Computed values

| Compound | Symmetry | Case | Functional | Remark | Result | experimental value |
|---|---|---|---|---|---|---|
| UWC2 | Pnma, #62 | (001) surface plane, film 16.5 angstroms in thickness | r²SCAN+SOC | doubtful: it includes the strain energy of another functional's geometry | surface energy 3.18 J/m² | - |
| hexagonal Mn3Ge | - | - | PBEsol+DMFT | - | largest lasting moment of a d shell in the paramagnet 3.086 μB; largest instantaneous moment of a d shell 3.370 μB | - |
| Hf4NiPtSi6 | Fmm2, #42 | - | optPBE-vdW | - | volume 16.4 Å³ per atom | - |
| K2Cr2O7 | C2/c, #15 | neutral O vacancy defect (v_{O}) (site 4 of 4), 44-atom host supercell | r2SCAN | doubtful: the cell isn't fully relaxed | net spin moment of the cell 2 μB; largest spin moment on one atom 1.426 μB | - |
| Ca2PN3 | Cmce, #64 | (001) surface plane, film 11.2 angstroms in thickness | r²SCAN+D3(BJ) | - | calculated band gap 2.97 eV | - |
| Hg2Zn2SeTe3 | P3m1 | (11-20) surface, 6.6 Å film | HSEsol | - | calculated smallest direct gap 2.090 eV | - |
| MgMoO4 | C2/c, #15 | - | r²SCAN+D3(BJ)-ATM | - | calculated smallest direct gap 3.416 eV | MgMoO4 (C2/m): band gap 4.97 eV (single crystal, optical absorption edge) |
| TlCrVI6 | P312, #149 | - | PBEsol | - | shear modulus (Hill average) 8.77 GPa; Young's modulus (Hill average) 22.71 GPa; elastic constant C11 41.29 GPa; elastic constant C12 17.80 GPa; elastic constant C13 13.02 GPa; elastic constant C33 16.75 GPa | - |
| Rb2PdSe2 | Immm, #71 | (100) surface plane, film 5.7 angstroms in thickness | PBEsol | - | calculated band gap 0.00 eV | - |
| SrMgZn2Ge2 | P-3m1, #164 | (11-20) surface plane, film 4.3 angstroms in thickness | r2SCAN | - | work function 3.92 eV | - |
| Li2SrGeS4 | I-42m, #121 | (100) surface plane, film 6.5 angstroms in thickness | r2SCAN | - | electron affinity 3.61 eV | - |
| InGa4AlSb6 | Cm, #8 | - | PBEsol | without LO-TO splitting | highest zone-center phonon frequency 298 cm⁻¹ | - |
| Ca4Au3Sb | I4/mmm | neutral Sb-on-Au antisite (8-fold site), 32-atom cell, from the pure elements | HSE06 | doubtful: it includes the strain energy of another functional's geometry | formation energy -0.92 eV | - |
| zinc-blende MgSe | - | Rh incorporated on the Mg sublattice (Rh_{Mg}), 12.5% Rh doping | rSCAN | doubtful | calculated widest gap near the Fermi level 0.777 eV | undoped MgSe (zinc blende, F-43m): band gap 4.05 eV (300 K) |
| NiAu5In4 | C2/m | (010) surface, 8.0 Å film | HSE06 | - | calculated band gap 0.00 eV | - |
| cubic perovskite SrFeO3 | Pm-3m, #221 | Rh incorporated on the Sr sublattice (Rh_{Sr}), 1 out of 7 | r2SCAN | - | density of states within about 0.4 eV of the Fermi level 0.194 states/eV per atom; spin polarisation near the Fermi level 10.24 %; net spin moment of the cell 28.69 μB; largest spin moment on one atom 3.474 μB | - |
| CdI2-type ZrTe2 | - | - | HSE06+D3(BJ) | - | density of states within about 0.4 eV of the Fermi level 0.217 states/eV per atom | - |
| Sr3GaO | Pm-3m | neutral Sr-on-Ga antisite, 40-atom cell | r2SCAN | - | density of states within about 0.4 eV of the Fermi level 0.564 states/eV per atom | - |
| Ba3Sn8Bi | P3m1, #156 | - | PBEsol | - | formation energy -0.47 eV per atom | - |
| Cu2ZnCl4 | I-42m, #121 | - | PBEsol | - | elastic constant C13 21.63 GPa; elastic constant C33 35.27 GPa; elastic constant C44 15.67 GPa; Poisson's ratio (Hill average) 0.318; longitudinal speed of sound in a polycrystal 3.167 km/s; transverse speed of sound in a polycrystal 1.637 km/s | - |
| Cr3Fe2Ir4 | Immm, #71 | - | PBEsol | not the ground state; doubtful | Poisson's ratio (Hill average) 0.221; longitudinal speed of sound in a polycrystal 5.198 km/s; transverse speed of sound in a polycrystal 3.109 km/s; elastic Debye temperature 440.8 K | - |
| ZrNiCuAl | P-6m2 | - | MACE-MPA-0 (machine-learned potential) | without LO-TO splitting | highest zone-center phonon frequency 312 cm⁻¹ | - |
| Al8P7As | Amm2, #38 | Hg incorporated on the Al sublattice (Hg_{Al}) (site 6 of 6), 1 out of 16 | LDA | doubtful | net spin moment of the cell 0.000 μB; largest spin moment on one atom 0.000 μB | - |
| Cs2ZnF5 | P4/mmm, #123 | - | v2-sregTM | doubtful: the average over energy may be far from the value at the Fermi level itself, and can even change the other way | density of states within about 0.4 eV of the Fermi level 0.532 states/eV per atom | - |
| Mg4LaY | F-43m, #216 | Ag incorporated on the Mg sublattice (Ag_{Mg}), 1 out of 32 | PET-MAD-S 1.6 (machine-learned potential) | - | substitution energy -0.18 eV | - |
| BaS3 | Aea2, #41 | Bi incorporated on the S sublattice (Bi_{S}) (5-fold site), 1 out of 24 | r2SCAN | doubtful | calculated widest gap near the Fermi level 0.565 eV | BaS3 (P-421m): band gap 2.6 eV (film, 295 K, optical transmission) |
| TaNb2Si2 | P4/mbm, #127 | neutral Ta vacancy defect (v_{Ta}), 30-atom supercell, elemental reference states | LDA | - | formation energy 2.26 eV | - |
| CeNi9Si2 | I4_1/amd, #141 | neutral Ni vacancy defect (v_{Ni}) (12-fold site), 24-atom host supercell | PBEsol | - | density of states within about 0.4 eV of the Fermi level 1.223 states/eV per atom | - |
| NiCo3Ru | Cmcm | - | r2SCAN | doubtful: it includes the strain energy of another functional's geometry | formation energy 0.13 eV per atom | - |
| Mn3Fe4 | I4mm, #107 | (100) surface plane, film 4.9 angstroms in thickness | r2SCAN | - | density of states within about 0.2 eV of the Fermi level 1.031 states/eV per atom; spin polarisation near the Fermi level -14.38 %; largest spin moment on one atom 3.607 μB | - |
| BaTeO4 | P21/c | (001) surface, 13.5 Å film | HSE06 | - | surface energy 0.48 J/m² | - |
| Pt4AgZn5 | P4/mmm, #123 | - | r2SCAN | - | density of states within about 0.4 eV of the Fermi level 0.231 states/eV per atom | - |